First-principles data

CsBr2F (space group Cm) was studied in r2SCAN+rVV10, where its volume per atom equals 34.8 Å^3/atom.

CoFeSiO4 (space group Imma) was studied in r2SCAN+U, where its Js equals 0.00 T and its energy by which FM order is favored over the best competing order equals -5 meV per magnetic atom.

Co5Cu4O9 (space group P1) was studied in r2SCAN+U, where its volume per atom equals 9.8 Å^3/atom.

Within DFT-r2SCAN, As4Ba4CoZn (space group P-1) is found to have a volume per atom of 30.4 Å^3/atom.

Within DFT-r2SCAN, C6Cs2N6ReSc (space group Fm-3m) is found to have a volume per atom of 19.5 Å^3/atom.

Within DFT-r2SCAN, Nb7Rh6 (space group R-3m) is found to have a formation enthalpy of -0.41 eV/atom.

In the lab, Ga2HgTe4 (I-4) shows a density of 6.42 g/cm³ (tetragonal defect chalcopyrite type, directly measured density). defect chalcopyrite Ga2HgTe4 was studied in HSEsol, where its calculated smallest direct gap equals 1.50 eV, its calculated E_gap with SO coupling equals 1.19 eV, its calculated density equals 6.45 g cm⁻³ and its E_hull (compound itself excluded from the hull) equals -21 meV atom⁻¹.

NaCr2F6 (space group C2/c) was studied in DFT-r2SCAN, where its volume per atom equals 12.0 Å^3/atom.

In experiments on CoMnNiSn (F-43m), the saturation moment per atom is 1.2 μB (5 K, magnetisation isotherm to 50 kOe). Within DFT-r2SCAN, quaternary Heusler CoMnNiSn is found to have a total magnetic moment per atom of 1.49 μ_B/atom.

Within r2SCAN+rVV10, UNF2 (space group Cmcm) is found to have a modulus of elasticity in shear of 52 GPa and a tensile modulus of 132 GPa.

Within DFT-r2SCAN, AuEuSi (space group P6_3/mmc) is found to have a max. atomic moment of 6.77 μB, a Js of 0.00 T, a magnitude of the spin polarisation P at the Fermi energy of 0.0 % and an energy by which FM order is favored over the best competing order of -5 meV per magnetic atom.

Bi2OCl2F2 (space group P21/m) was studied in r2SCAN+rVV10, where its total magnetic moment per atom equals 0.00 μ_B/atom.

Within DFT-r2SCAN, HfCo6Be6 (space group C2/m) is found to have a total magnetic moment per atom of 0.64 μ_B/atom.

As2Ni2O11Sr4 (space group R-3m) was studied in DFT-r2SCAN, where its calculated density equals 5.25 g cm⁻³, its E_hull (compound itself excluded from the hull) equals 73 meV atom⁻¹ and its cohesive energy (E_coh) equals 5.03 eV/atom.

P4S5I2 (space group P1) was studied in r2SCAN+rVV10, where its volume per atom equals 29.1 Å^3/atom.

Within DFT-r2SCAN, B3Os (space group P-6m2) is found to have a calculated density of 11.11 g cm⁻³, an E_hull (compound itself excluded from the hull) of 103 meV atom⁻¹, a cohesive energy (E_coh) of 6.74 eV/atom and a DOS(EF) of 0.41 per eV per atom.

AlLaSiTe (space group P-3m1) was studied in r2SCAN+rVV10, where its total magnetic moment per atom equals 0.00 μ_B/atom.

Fe2Mo3N6 (space group P63/mcm) was studied in DFT-r2SCAN, where its max. atomic moment equals 3.53 μB, its Js equals 0.00 T, its magnitude of the spin polarisation P at the Fermi energy equals 0.0 % and its energy by which FM order is favored over the best competing order equals -232 meV per magnetic atom.

Within r2SCAN+rVV10, NaTl3(SeO3)2 (space group P-3m1) is found to have a total magnetic moment per atom of 0.00 μ_B/atom.

Cs2O3Te (space group P31m) was studied in DD-RSH-CAM with spin-orbit coupling, where its calculated E_gap equals 6.21 eV.

Within DFT-r2SCAN, BiNaO2 (space group P-3m1) is found to have a total magnetic moment per atom of 0.00 μ_B/atom.

Within r2SCAN+rVV10, BaCaO6P2 (space group P312) is found to have a total magnetic moment per atom of 0.00 μ_B/atom.

Li5S4Sb (space group P2_1/m) was studied in DFT-r2SCAN, where its calculated density equals 2.57 g cm⁻³ and its cohesive energy (E_coh) equals 3.42 eV/atom.

Within DFT-PBE, Hf2TaTe2W (space group P4mm) is found to have a total magnetic moment per atom of 0.00 μ_B/atom.